Calculated properties

Task: estimate the LDA result for trigonal Co$_{3}$Ni$_{4}$Ge$_{4}$ [#156] (+0.5% biaxial strain parallel to (11$\bar{2}$0)).
Answer: density of states within about 0.4 eV of the Fermi level 0.846 states/eV per atom

Q: What does PBE give for orthorhombic Ru$_{3}$Rh$_{2}$NiAl$_{6}$ [#71] ([001]–[100] shear strain: +3%)?
A: The density of states within about 0.4 eV of the Fermi level is 0.249 states/eV per atom, the energy relative to the unstrained cell is 4.040 meV/atom and the shear stress is 3.276 GPa.

Task: estimate the optB88-vdW result for trigonal TiNbS$_{3}$Se [#156].
Answer: density of states within about 0.4 eV of the Fermi level 0.582 states/eV per atom

Task: estimate the r²SCAN result for TaWN2 [Pmm2] (+0.75% biaxial strain in the (001) plane).
Answer: density of states within about 0.4 eV of the Fermi level 0.387 states/eV per atom, energy relative to the unstrained cell 3.024 meV/atom and mean in-plane stress, positive in tension 6.166 GPa

Q: What does PBEsol give for monoclinic HfVS$_{4}$ [#14]?
A: The density of states within about 0.4 eV of the Fermi level is 0.440 states/eV per atom, the spin polarisation near the Fermi level is 70.35 % and the largest spin moment on one atom is 0.936 μB.

Q: What does PBE give for orthorhombic ordered Hf$_{0.375}$Ti$_{0.625}$N [#47] (uniaxial strain ε = +1.6% along [100])?
A: The density of states within about 0.4 eV of the Fermi level is 0.431 states/eV per atom, the energy relative to the unstrained cell is 4.314 meV/atom and the uniaxial stress, positive in tension is 8.124 GPa.

Task: estimate the PBEsol result for brunogeierite (GeFe$_{2}$O$_{4}$) (+1.2% biaxial strain parallel to (110)).
Answer: density of states within about 0.4 eV of the Fermi level 0.464 states/eV per atom, spin polarisation near the Fermi level -98.85 %, largest spin moment on one atom 3.577 μB, energy relative to the unstrained cell 1.903 meV/atom and mean in-plane stress, positive in tension 2.747 GPa
Experiment gives GeFe2O4 (Fd-3m) an ordered moment of 3 μB (for Fe, give or take 0.1, in a non-coplanar order with six propagation vectors, by neutron diffraction, on a single crystal).

Q: What does LDA give for monoclinic Nb$_{2}$W$_{2}$Se$_{7}$Te [#8] (+3% biaxial strain parallel to (100)) (remark: doubtful)?
A: The density of states within about 0.4 eV of the Fermi level is 0.459 states/eV per atom.

Task: estimate the PBEsol result for hexagonal CaMg$_{4}$Y [#187] (+1.6% biaxial strain in (0001), no Poisson relaxation).
Answer: density of states within about 0.4 eV of the Fermi level 0.848 states/eV per atom, energy relative to the unstrained cell 3.584 meV/atom and mean in-plane stress, positive in tension 1.359 GPa

Task: estimate the PBE result for ReMoO6 [Cmmm] (+0.75% biaxial strain in the (100) plane) (remark: doubtful).
Answer: density of states within about 0.4 eV of the Fermi level 0.225 states/eV per atom

Task: estimate the AM05 result for MnB2 [P6/mmm] (+2.25% biaxial strain in the (0001) plane, other dimensions held).
Answer: density of states within about 0.4 eV of the Fermi level 0.266 states/eV per atom and largest spin moment on one atom 2.289 μB
In the lab, unstrained MnB2 (P6/mmm) shows an ordered moment of 2.6 μB (powder, for Mn, neutron diffraction).

Q: What does PBEsol give for spinel MnNi$_{2}$O$_{4}$ (remark: not the ground state)?
A: The density of states within about 0.4 eV of the Fermi level is 0.968 states/eV per atom, the spin polarisation near the Fermi level is -5.59 % and the largest spin moment on one atom is 0.301 μB.

Q: What does r²SCAN give for orthorhombic ordered Mg$_{7}$Al$_{0.5}$Ga$_{0.5}$ [#38] ([100]–[001] shear strain: +4.5%)?
A: The density of states within about 0.4 eV of the Fermi level is 0.355 states/eV per atom.

Task: estimate the r²SCAN result for KCoF3 [P4/mmm] (at 1.5 GPa) (remark: doubtful: the run may have ended in a false, metastable or unconverged electronic or spin state).
Answer: density of states within about 0.4 eV of the Fermi level 0.692 states/eV per atom and largest spin moment on one atom 2.729 μB
In experiments on KCoF3 (P4/mmm) at ambient pressure, the ordered moment is 3.33 μB (powder, for Co, neutron diffraction).

Task: estimate the WC result for δ-MoN [P63mc] (+2% uniaxial strain along [0001]).
Answer: density of states within about 0.4 eV of the Fermi level 0.433 states/eV per atom

Task: estimate the PBE result for cubic Cu$_{2}$SnO$_{4}$ [#227].
Answer: density of states within about 0.4 eV of the Fermi level 0.878 states/eV per atom and largest spin moment on one atom 0.002 μB

Q: What does PBEsol give for monoclinic WGeSi [#8] (uniaxial strain ε = -1.5% along [010])?
A: The density of states within about 0.4 eV of the Fermi level is 0.204 states/eV per atom, the energy relative to the unstrained cell is 3.512 meV/atom and the uniaxial stress, positive in tension is -5.192 GPa.

Task: estimate the PBE result for WMoAl10 [P312] (-0.5% uniaxial strain along [1-100]).
Answer: density of states within about 0.4 eV of the Fermi level 0.193 states/eV per atom, energy relative to the unstrained cell 0.272 meV/atom and uniaxial stress, positive in tension -1.065 GPa

Task: estimate the LDA result for tetragonal CaMnSO$_{2}$ [#123] (pressure: 4 GPa).
Answer: density of states within about 0.4 eV of the Fermi level 0.301 states/eV per atom and largest spin moment on one atom 2.145 μB

Task: estimate the WC result for tetragonal Nb$_{2}$MoRu$_{9}$ [#123] (pressure: 2 GPa).
Answer: density of states within about 0.4 eV of the Fermi level 1.030 states/eV per atom

Q: What does PBEsol give for tetragonal Pb$_{3}$ZrPtO$_{7}$ [#107] (remark: doubtful)?
A: The density of states within about 0.4 eV of the Fermi level is 0.142 states/eV per atom.

Q: What does LDA give for tetragonal Sb [#141]?
A: The density of states within about 0.4 eV of the Fermi level is 0.532 states/eV per atom.

Q: What does PBE give for TiPt3Al8 [C222]?
A: The density of states within about 0.4 eV of the Fermi level is 0.476 states/eV per atom.

Task: estimate the PBE result for tetragonal Ta$_{5}$Ge$_{3}$ [#140] (uniaxial strain ε = +0.5% along [110]).
Answer: density of states within about 0.4 eV of the Fermi level 0.387 states/eV per atom, energy relative to the unstrained cell 0.362 meV/atom and uniaxial stress, positive in tension 1.343 GPa

Q: What does PBE give for orthorhombic CsNaCd$_{8}$Sb$_{6}$ [#47] (with the lattice vectors of CsNaCd$_{8}$Bi$_{6}$)?
A: The density of states within about 0.4 eV of the Fermi level is 0.188 states/eV per atom.

Q: What does r²SCAN give for tetragonal MgTi$_{11}$Si$_{8}$ [#83] (-1.6% biaxial strain parallel to (001))?
A: The density of states within about 0.4 eV of the Fermi level is 0.686 states/eV per atom.

Q: What does optB88-vdW give for monoclinic Nb$_{6}$C$_{5}$N [#12]?
A: The density of states within about 0.4 eV of the Fermi level is 0.352 states/eV per atom.

Q: What does PBE give for tetragonal Ti$_{3}$VO$_{8}$ [#115] (uniaxial strain ε = +3% along [001]) (remark: doubtful: the average over energy may be far from the value at the Fermi level itself, and can even change the other way)?
A: The density of states within about 0.4 eV of the Fermi level is 0.239 states/eV per atom and the spin polarisation near the Fermi level is 90.42 %.

Task: estimate the PBEsol result for orthorhombic TaW$_{3}$Se$_{8}$ [#25] (-1.5% biaxial strain parallel to (010)) (remark: doubtful).
Answer: density of states within about 0.4 eV of the Fermi level 0.270 states/eV per atom

Task: estimate the PBE+D3(BJ) result for NbMo2ReS8 [P-6m2] (+0.8% biaxial strain in the (0001) plane).
Answer: density of states within about 0.4 eV of the Fermi level 0.386 states/eV per atom, spin polarisation near the Fermi level 9.26 %, energy relative to the unstrained cell 1.250 meV/atom and mean in-plane stress, positive in tension 1.780 GPa

Task: estimate the revTPSS result for orthorhombic YBa$_{2}$Cu$_{3}$O$_{7}$ [#47] (remark: doubtful).
Answer: density of states within about 0.4 eV of the Fermi level 0.297 states/eV per atom

Task: estimate the vdW-DF result for the molybdenum rhenium sulfide Mo3ReS8 [P-6m2, #187] (3 GPa).
Answer: density of states within about 0.4 eV of the Fermi level 0.248 states/eV per atom